Calculated properties

| Formula | Symmetry | Case | Method | Calculated min. direct gap [eV] | measured |
|---|---|---|---|---|---|
| β-silver orthomolybdate | - | - | HSE06 hybrid DFT | 3.65 | optical gap = 3.38 eV (the highest of five samples, the lowest being 3.30 eV, at an unstated temperature, by diffuse reflectance, on a powder) |
| TlTaS3 | Pnma | - | HSE06+D3 | 0.74 | band gap = 0.78 eV (chain structure of edge-sharing double octahedra, powder, optical measurement) |
| chalcopyrite lithium gallium ditelluride | - | - | r2SCAN meta-GGA | 2.17 | band gap = 2.41 eV |
| α-germanium | - | on the r2SCAN structure | HISS | 1.12 | - |